Calculations on Mg₂CdO₃ [Immm, orthorhombic] with SevenNet-l3i5 (machine-learned potential) yield an atomic volume of 11.1 Å³ per atom.

With r²SCAN+D3(BJ), we obtain for VSCl [C2/m, monoclinic] (remark: doubtful) an atomic volume of 19.9 Å³ per atom.

With DFT-PBEsol, we obtain for TaTi₃C₂ [P3̄m1, trigonal] an atomic volume of 13.0 Å³ per atom.

As measured, unstrained CaMg2Sb2 (P-3m1) has a volume of 28.51 Å³/atom (diffraction). With DFT-PBEsol, we obtain for CaMg₂Sb₂ [P3̄m1, trigonal] (biaxially strained by +3% in the (0001) plane) an atomic volume of 29.0 Å³ per atom.